Calculated properties

Task: estimate the PBE result for HfCr2Pd9 in No. 139.
Answer: energy of formation -0.33 eV per atom

Q: What does PET-OMAD-S (machine-learned potential) give for RuCu in Cmmm?
A: The volume is 12.8 Å³ per atom.

Task: estimate the PBEsol result for lacunar spinel V4GaSe8 in No. 216.
Answer: volume 19.5 Å³ per atom
Experimentally, it has a volume of 20.02 Å³/atom (diffraction).

Q: What does PBE give for GaAl2N3 in No. 156 (+0.75% equibiaxial strain in (10-10))?
A: The mean electron mass is 0.24 electron masses.

Q: What does PBE give for antifluorite lithium sulfide in No. 225 (remark: without LO-TO splitting)?
A: The top optical phonon is 374 cm⁻¹.
In experiments on it, the highest zone-centre phonon is 373 cm⁻¹ (powder, Raman spectroscopy).

Task: estimate the PBEsol result for SrBaHfZrO6 in P4/mmm.
Answer: mean electron mass 0.51 electron masses

Task: estimate the PBE result for γ′-NbCo3 (-1% equibiaxial strain in (001)).
Answer: volume 11.8 Å³ per atom

Task: estimate the r²SCAN+rVV10 result for Ti2Pt3S2Se8 in No. 164.
Answer: density of states within about 0.4 eV of the Fermi level 0.285 states/eV per atom

Q: What does PBEsol give for ScPdZn in Cmcm?
A: The density of states within about 0.2 eV of the Fermi level is 0.593 states/eV per atom.

Q: What does LDA give for HfVTiO6 in No. 156?
A: The density is 7.463 g/cm³, the mean distance to the nearest neighbour is 2.018 Å, the lattice constant a is 3.418 Å, the lattice constant c is 8.210 Å and the mean distance from the V site to its 8 nearest neighbours is 2.036 Å.

Q: What does PET-OMAD-S (machine-learned potential) give for Al in Fm-3m?
A: The volume is 16.2 Å³ per atom.
Experimentally, it has a volume of 16.41 Å³/atom (diffraction).

Task: estimate the PBEsol result for titanium dioxide (TiO2) in No. 154 (+1.2% equibiaxial strain in (11-20)).
Answer: static permittivity 8.3
When unstrained TiO2 (phase not stated) is measured, the static permittivity is 90 (ceramic, 293 K).

Task: estimate the PBEsol result for WCo2Al in No. 225.
Answer: density 11.04 g/cm³, mean distance to the nearest neighbour 2.523 Å, lattice constant a 5.826 Å and mean distance from the Co site to its 8 nearest neighbours 2.523 Å

Task: estimate the LDA result for Tl2LiSbI6 in Fm-3m.
Answer: volume 36.0 Å³ per atom

Q: What does LDA give for BaCaOSe in P4/mmm (at 3 GPa)?
A: The mean electron mass is 0.37 electron masses.

Task: estimate the HSE06@PBE result for KNbO2S in No. 99.
Answer: calculated smallest direct gap 3.198 eV

Task: estimate the PBEsol result for NbMoAl10 in No. 148.
Answer: volume 15.6 Å³ per atom

Q: What does PBE+D3(BJ) give for Bi2Te3-type indium(III) telluride in No. 166?
A: The energy of formation is -0.25 eV per atom.
As measured, In2Te3 (F-43m) has a formation enthalpy of -47 kcal/mol, or -0.408 eV/atom (298 K).

Task: estimate the PBE result for a sheet of Hf3TiSe8 (-0.5% uniaxial strain in its plane, at right angles to a shortest lattice vector).
Answer: ionization potential 5.43 eV

Q: What does PET-OMat-S+D3(BJ) (machine-learned potential) give for a sheet of WSSe (+2% uniaxial strain along a shortest lattice vector)?
A: The energy relative to the unstrained cell is 4.326 meV/atom and the uniaxial stress, positive in tension is 2.268 N/m.

Task: estimate the LDA result for InAlSb2 in No. 38 (shear strain of +4.5% between the [100] and [010] directions).
Answer: density of states within about 0.2 eV of the Fermi level 0.459 states/eV per atom

Task: estimate the PBE result for ScLaLuAlO6 in No. 146 (remark: doubtful).
Answer: hole mass (harmonic mean over directions) 1.162 m_e

Task: estimate the r2SCAN result for Sr2ZrRuO6 in No. 123.
Answer: density of states within about 0.2 eV of the Fermi level 0.166 states/eV per atom, spin polarisation near the Fermi level -99.99 % and largest spin moment on one atom 1.124 μB

Q: What does MACE-MPA-0 (machine-learned potential) give for Ta5NbN3 in No. 8?
A: The lowest optical phonon at the zone centre (negative if imaginary) is 97.86 cm⁻¹.